Calculations on Sn2NbSb(PO4)6 (0001) in #146 with r²SCAN (remark: may be polar) yield a surface energy of 1.17 J/m². With HSE, we obtain for Mg(SCN)2 in #15 a magnetic moment of 0.00 μB per atom. Calculations on Mn2AlCr3S8 in R-3m with r²SCAN yield a density of 3.53 g/cm³, an energy above competing phases of -2 meV/atom and a cohesive energy of 4.30 eV/atom. With r²SCAN, we obtain for the (100) surface plane of RuIrO4 (ruthenium iridium oxide) in #65 a surface energy of 1.66 J/m². Calculations on KZn4As2P in #123 with r²SCAN+rVV10 yield a shear modulus of 22 GPa and a Young's modulus of 57 GPa. Experimentally, LiInO2 (I41/amd) has a band gap of 4.0 eV (tetragonal, powder, UV-vis diffuse reflectance). With HSE, we obtain for α-LiFeO2-type LiInO2 a computed least direct gap of 4.11 eV and a computed band gap with spin-orbit coupling of 3.39 eV. With r²SCAN+rVV10, we obtain for the (001) surface plane of BaDyCuTe3 (barium dysprosium copper telluride) in #63 a surface energy of 0.61 J/m². Calculations on Bi7Zn16InV8O48 in P1 with r²SCAN yield a volume of 12.9 Å³ per atom.